compound & symmetry & case & theory & remark & result & observed \\
\hline
Ru2ZnGe & P4/mmm, No. 123 & - & MS2 & - & near-Fermi-level density of states (DOS, window half-width ≈ 0.4 eV) 0.892 states/eV per atom & - \\
ordered Mo0.5W0.5B2 & P-3m1, No. 164 & 4/4 superlattice & PW91 & - & near-Fermi-level density of states (DOS, window half-width ≈ 0.4 eV) 0.290 states/eV per atom & - \\
BaAgBi & P6_3/mmc, No. 194 & - & RPBE & - & volume 35.7 Å^3/atom & volume 32.39 Å³/atom (diffraction) \\
BaAl2Ga2 & Cmm2, No. 35 & 2/2 superlattice & DFT-PBEsol & - & formation energy from the elements -0.37 eV/atom & - \\
SnSiCS & - & 2D sheet, bilayer, one layer rotated by 180°, Sn directly above S & PBE+D3(BJ) & doubtful & ionization potential (IP) 3.57 eV & - \\
ordered InSe0.5S0.5 & - & 2D sheet, bilayer, one layer rotated by 180°, Se directly above In & PBE+D3(BJ) & - & theoretical direct gap Eg,dir 1.285 eV & - \\
SrPdPt & Imma & 1 + 1 superlattice & PET-OMat-S (machine-learned potential) & - & formation energy from the elements -0.76 eV/atom & - \\
In2GaAlAs2P2 & Pmm2, No. 25 & 1/1 superlattice & SevenNet-0 (machine-learned potential) & - & volume 24.8 Å^3/atom & - \\
WS2 & - & 2D sheet, 180°-twisted bilayer with S in the hollow position & DFT (LDA) & - & ionization potential (IP) 5.56 eV & - \\
Y2GaN3 & P-3m1 & - & PET-OMAD-S (machine-learned potential) & - & Voigt–Reuss–Hill shear modulus 38.90 GPa; isotropic Young's modulus in the Voigt–Reuss–Hill (VRH) scheme 108.5 GPa; C11 281.6 GPa; C12 144.6 GPa; C13 94.69 GPa; C33 317.0 GPa & - \\
WTe2 & - & 2D sheet & DFT-HSE06 & - & E_vac − E_CBM 3.35 eV & - \\
CuI & - & sheet & r2SCAN+D3(BJ) & - & formation energy from the elements -0.28 eV/atom & - \\
WRu2Co & P-6m2, No. 187 & - & DFT-PBE & - & near-Fermi-level density of states (DOS, window half-width ≈ 0.4 eV) 1.163 states/eV per atom; spin polarization near EF -5.64 %; largest atomic spin magnetic moment 1.359 μ_B & - \\
MoNi3 & Pmmn & - & PET-OMat-S (machine-learned potential) & - & volume 11.8 Å^3/atom & volume 11.90 Å³/atom (diffraction) \\
ordered Rb0.5K0.5Cl & P4/mmm, No. 123 & 2/2 superlattice & RPBE & - & bulk modulus B 15 GPa & Rb0.5K0.5Cl (alloy, rock salt, Fm-3m): bulk modulus 16.9 GPa (300 K, adiabatic, from single-crystal constants, resonance) \\
YAuGe & P6_3mc, No. 186 & - & DFT-PBEsol & doubtful: it includes the strain energy of another functional's geometry & formation energy from the elements -0.90 eV/atom & - \\
Sc4AlInN6 & Pmmm, No. 47 & 1/1 superlattice & DFT (LDA) & doubtful & hole effective mass mh* harmonically averaged over directions 0.436 m0 & - \\
InAlAsP & Pmm2, No. 25 & - & RPBE & - & theoretical energy gap 1.23 eV & - \\
ZnMnSeS & P3m1, No. 156 & 2/2 superlattice & DFT (LDA) & - & largest atomic spin magnetic moment 4.784 μ_B & - \\
SnCdSeS & P3m1, No. 156 & 3/3 superlattice & DFT-PBEsol & - & volume 23.0 Å^3/atom & - \\
PbBr2 & - & sheet, two layers, parallel, Br over Pb & DFT-r2SCAN & - & ionization potential (IP) 7.24 eV & - \\
AuNiPdIn & P3m1 & - & SCAN & doubtful & near-Fermi-level density of states (DOS, window half-width ≈ 0.4 eV) 0.825 states/eV per atom & - \\
BaSrZr2O6 & Fm-3m, No. 225 & - & DFT-PBEsol & - & conduction-band effective mass 0.48 m0 & - \\
IrPt & P-3m1, No. 164 & 4/4 superlattice & DFT-PBEsol & - & near-Fermi-level density of states (DOS, window half-width ≈ 0.4 eV) 1.391 states/eV per atom & - \\
Ga2AlInN2As2 & P3m1, No. 156 & 1/1 superlattice & WC & - & near-Fermi-level density of states (DOS, window half-width ≈ 0.4 eV) 0.216 states/eV per atom & - \\
ScInAlN3 & Imm2, No. 44 & - & DFT-PBE & - & cell parameter a 3.127 Å; lattice parameter b 4.529 Å; length of lattice vector c 9.402 Å; crystallographic density Dx 5.706 g/cm3; average nearest-neighbor distance ⟨dNN⟩ 2.141 Å; average nearest-neighbor distance around Al (CN = 6) 2.155 Å & - \\
PbI2 & - & sheet & SCAN & doubtful: it includes the strain energy of another functional's geometry & formation energy from the elements -0.82 eV/atom & - \\
ordered Ta0.5Nb0.5N & P-3m1, No. 164 & - & PBE+SOC & - & near-Fermi-level density of states (DOS, window half-width ≈ 0.4 eV) 0.188 states/eV per atom & - \\
BaSrTaSnO6 & P4mm & 1 + 1 superlattice & SCAN & - & theoretical energy gap 0.00 eV & - \\
SnSiO4 & F-43m & - & SevenNet-l3i5 (machine-learned potential) & - & Hill-averaged Poisson ratio 0.400; polycrystalline P-wave velocity 7.022 km/s; transverse elastic wave velocity in the polycrystal 2.864 km/s; Debye temperature ΘD from the average sound velocity 340.6 K & - \\
CoPtNi2Cu2 & P3m1, No. 156 & 1/1 superlattice & DFT-PBEsol & - & near-Fermi-level density of states (DOS, window half-width ≈ 0.4 eV) 1.073 states/eV per atom; spin polarization near EF -52.40 %; largest atomic spin magnetic moment 1.672 μ_B & - \\
CuNiMnIn & P4/mmm, No. 123 & 2/2 superlattice & PET-OMat-S (machine-learned potential) & - & volume 14.3 Å^3/atom & - \\